r2SCAN predicts that Al$_{3}$V [#139] (on the lattice of AgAl3) (remark: doubtful) has a density of states N(E) averaged over approximately E$_{F}$ ± 0.2 eV of 0.215 states/eV per atom.
RPBE predicts that TaW$_{3}$ [#131] has a density of states N(E) averaged over approximately E$_{F}$ ± 0.2 eV of 0.642 states/eV per atom.
PBEsol predicts that Mo$_{2}$WNb [#65] has a density of states N(E) averaged over approximately E$_{F}$ ± 0.2 eV of 0.449 states/eV per atom, a mean Fermi velocity ⟨v$_{F}$⟩ of 7.225 10⁵ m/s, an isotropic shear modulus μ (Hill approximation) of 117.3 GPa, a VRH-averaged elastic modulus E of 306.6 GPa, an orientationally averaged unscreened plasma frequency of 7.301 eV and a direction-averaged ρλ of 8.369 10⁻¹⁶ Ω m².
PBEsol predicts that RuAl [#194] has a density of states N(E) averaged over approximately E$_{F}$ ± 0.2 eV of 0.552 states/eV per atom, a mean Fermi velocity ⟨v$_{F}$⟩ of 5.748 10⁵ m/s, an isotropic shear modulus μ (Hill approximation) of 108.1 GPa, a VRH-averaged elastic modulus E of 276.2 GPa, an elastic tensor component C$_{11}$ of 325.2 GPa and an elastic tensor component C$_{12}$ of 115.4 GPa. In experiments on RuAl (Pm-3m), the shear modulus is 106 GPa (polycrystal, experimental column of Table 8). In experiments on RuAl (B2, Pm-3m), the Young's modulus is 267 GPa.
r2SCAN gives α-Sn (+1% uniaxial strain along [111]) a density of states N(E) averaged over approximately E$_{F}$ ± 0.2 eV of 0.034 states/eV per atom, an elastic strain energy of 0.847 meV/atom and an applied uniaxial stress (σ > 0 for tension) of 0.745 GPa.
LDA predicts that TaMoN2 [P-6m2] has a density of states N(E) averaged over approximately E$_{F}$ ± 0.2 eV of 0.425 states/eV per atom and a mean Fermi velocity ⟨v$_{F}$⟩ of 5.076 10⁵ m/s.
BLYP gives ZnY [#221] (on the lattice of YCd) a density of states N(E) averaged over approximately E$_{F}$ ± 0.2 eV of 1.236 states/eV per atom and a mean Fermi velocity ⟨v$_{F}$⟩ of 2.976 10⁵ m/s.
PBE gives Cu3Sn [P63/mmc] (on the lattice of Ni3Sn) a density of states N(E) averaged over approximately E$_{F}$ ± 0.2 eV of 0.239 states/eV per atom.